Calculated properties

PBE+D3(BJ) gives orthorhombic SF₄ (sulfur(IV) fluoride) (P2₁2₁2₁) a computed direct band gap of 4.648 eV. DFT-PBE predicts that trigonal GaAl₃B₂N₆ (P3m1) (at 12 GPa) has a computed direct band gap of 3.903 eV. WC predicts that orthorhombic In₂GaAlAs₄ (Fmm2) (remark: doubtful: the gap is so narrow that the bands may be crossed or inverted) has a computed direct band gap of 0.036 eV. HSE06@PBE gives rhombohedral Zn₂SnSiO₆ (R3) (+2% biaxial strain in the (0001) plane) a computed direct band gap of 3.679 eV. HSE06@PBE predicts that Mg2PI (R3m) has a computed direct band gap of 1.967 eV. When CaCd2P2 (P-3m1) is measured, the band gap is 1.58 eV (powder, photoluminescence). rSCAN predicts that trigonal CaCd₂P₂ (P3̄m1) has a computed direct band gap of 1.267 eV. GW (G0W0@PBE) gives orthorhombic InGaAl₄P₆ (C222) (+1.5% uniaxial strain along [010]) a computed direct band gap of 2.147 eV. DFT-HSE06 predicts that cubic KNbCl₆ (potassium hexachloroniobate(V)) (F4̄3m) has a computed direct band gap of 3.050 eV. TPSS gives orthorhombic SnSiO₄ (Cmmm) (-0.75% biaxial strain in the (001) plane) a computed direct band gap of 2.074 eV. DFT-PBEsol predicts that La3YO6 (P3m1) has a computed direct band gap of 3.914 eV. As measured, Al0.5In0.5N (alloy, wurtzite, P63mc) has an optical gap of 2.56 eV (film, sputtered on sapphire, degenerate n-type 10^20-10^21 cm-3, Burstein-Moss shifted). DFT (LDA) gives InAlN2 (P3m1) (+2% biaxial strain in the (0001) plane, other dimensions held) a computed direct band gap of 1.036 eV. DFT-r2SCAN gives a sheet of PbI2 a computed direct band gap of 3.264 eV.